DFT results

InMg<sub>3</sub>N (Pm-3m, #221) by r²SCAN -> number of electrons in occupied 5s states per In atom 1.7, barycentre of the filled part of the In 5s band referenced to the Fermi energy -5.89 eV, number of electrons in occupied 5p states per In atom 3.4, barycentre of the filled part of the In 5p band referenced to the Fermi energy -2.22 eV, number of electrons in occupied 2p states per N atom 4.9, barycentre of the filled part of the N 2p band referenced to the Fermi energy -3.43 eV
Ta2Te3S (P-1) by r2SCAN+rVV10 (remark: metallic, and in good metals electrons carry most of the heat) -> K/G 1.70, compressional wave velocity 2.89 km s⁻¹, speed of sound (transverse waves) 1.66 km s⁻¹, average elastic wave velocity v<sub>m</sub> 1.84 km s⁻¹, Debye temperature T<sub>D</sub> 186 K, minimum lattice thermal conductivity 0.40 W m-1 K-1
MoW<sub>2</sub>B (Cmcm, #63) by r²SCAN -> ρλ along the worst axis 14.6 ×10⁻¹⁶ Ω m²
Au<sub>2</sub>Ag<sub>2</sub>La (C2/m, #12) by r²SCAN -> electronic density of states N(E<sub>F</sub>) with SO coupling 0.38 per eV per atom
CaHfO3 (I4/mcm) by r²SCAN -> density 6.84 g/cc
Al<sub>8</sub>NbZr<sub>3</sub> (R3m, #160) by r²SCAN -> mean atomic volume 17.1 A^3/atom
CuSeO<sub>3</sub> (P-1, #2) by r²SCAN -> mean atomic volume 13.5 A^3/atom [measured: volume 13.20 Å³/atom (diffraction)]
Pt<sub>3</sub>Ni (Pmmn, #59) by r²SCAN -> mean atomic volume 14.4 A^3/atom